Computed values

At the PET-OMat-S (machine-learned potential) level, MnCoBi in Pnma shows a volume per atom of 17.9 Å3/atom.
At the DFT (PBEsol) level, trigonal K1.5Na0.5SeO4 (under uniaxial strain of +3% in the [1-100] direction) shows a strain energy per atom of 1.928 meV per atom and an axial stress under uniaxial loading (tensile positive) of 1.263 GPa.
At the DFT (PBE) level, PbCaFeTaO6 in F-43m (at a pressure of 6 GPa) (remark: doubtful) shows a calculated energy band gap of 0.00 eV.
According to SevenNet-0 (machine-learned potential), ordered In0.2Ga0.8N in R3m has a C44 of 63.52 GPa, a Hill-averaged Poisson ratio of 0.305, a calculated Vickers hardness (empirical relation) of 11.10 GPa, a vL (polycrystal) of 6.540 km/s, a shear sound speed (polycrystalline) of 3.462 km/s and a Debye temperature from elastic constants of 495.7 K.
Measurements on ZnS (β, F-43m) find a formation enthalpy of -203 kJ/mol. According to DFT (PBE), wurtzite ZnS in P63mc (remark: doubtful: it includes the strain energy of another functional's geometry) has an enthalpy of formation of -0.81 eV/atom.
At the DFT (LDA) level, AgCuCr2Se4 in Cm (+3% (001) biaxial strain) shows a largest local magnetic moment (spin contribution) of 2.847 μB, a strain energy per atom of 13.86 meV per atom and an average in-plane stress (σxx + σyy)/2 (tensile > 0) of 3.966 GPa.
According to DFT (PBE), LuTaO4 in P-4m2 has an enthalpy of formation of -3.07 eV/atom.
Experimentally, unstrained Ba3Cd2As4 (C2/m) has a volume of 29.56 Å³/atom (296 K, diffraction). At the DFT (PBE) level, Ba3Cd2As4 in C2/m (-0.5% (100) biaxial strain) shows a volume per atom of 30.3 Å3/atom.